MnP-type WP (space group Pnma), +1.5% biaxial strain in the (001) plane; r²SCAN; near-Fermi-level density of states (DOS, window half-width ≈ 0.2 eV): 0.387 states/eV per atom; energy difference ΔE with respect to the unstrained lattice: 6.276 meV/atom; mean in-plane normal stress in the tension-positive convention: 4.542 GPa
TiRuAuPt (space group Pmmm); AM05; V/N: 15 Å³ per atom
ordered Ta₀.₅Nb₀.₅Co₃ (space group Fm-3m), (110)-plane biaxial strain: +3%; HSE06; calculated bandgap: 0.0 eV
RhCuAl₂ (space group P6₃mc); r²SCAN; calculated bandgap: 0.0 eV
Sr₃Al₂As₄ (space group C2/c), (100)-plane biaxial strain: +0.75%; PBEsol; lowest zone-center optical phonon frequency (negative if imaginary): 52.80 1/cm
Au₆In (space group P4/mmm), at the lattice parameters of Au₆Ag; HSE06; near-Fermi-level density of states (DOS, window half-width ≈ 0.2 eV): 0.274 states/eV per atom
solid hydrogen peroxide (HO), at 2 GPa; r²SCAN+D3(BJ); V/N: 7 Å³ per atom [expt.: HO (P41212) at ambient pressure: volume 8.24 Å³/atom (diffraction)]
Ga₂AlBN₄ (space group P-42m), (001)-plane biaxial strain: +1.5%; MS2; calculated lowest direct band-gap energy E_dir: 2.803 eV
ZnTeO₄ (space group P2/c); PBEsol (remark: without LO-TO splitting); highest phonon wavenumber at q = 0 (without LO–TO splitting): 751 1/cm
BaLaTe₂ (space group R-3m), (0001)-plane biaxial strain: +2%; PBEsol; near-Fermi-level density of states (DOS, window half-width ≈ 0.2 eV): 0.517 states/eV per atom; average electron speed at the Fermi level: 5.156 10⁵ m/s; energy difference ΔE with respect to the unstrained lattice: 4.735 meV/atom; mean in-plane normal stress in the tension-positive convention: 1.030 GPa
delta-AuSn, [0001] axis strained uniaxially by +0.5%; HSE06; calculated bandgap: 0.0 eV [expt.: unstrained AuSn (B8_1, P63/mmc): band gap 0 eV (a metal, no gap)]
ordered CuIn₀.₅Ga₀.₅S₂ (space group I-4), [110] axis strained uniaxially by +0.75%; PBEsol; lowest zone-center optical phonon frequency (negative if imaginary): 75.61 1/cm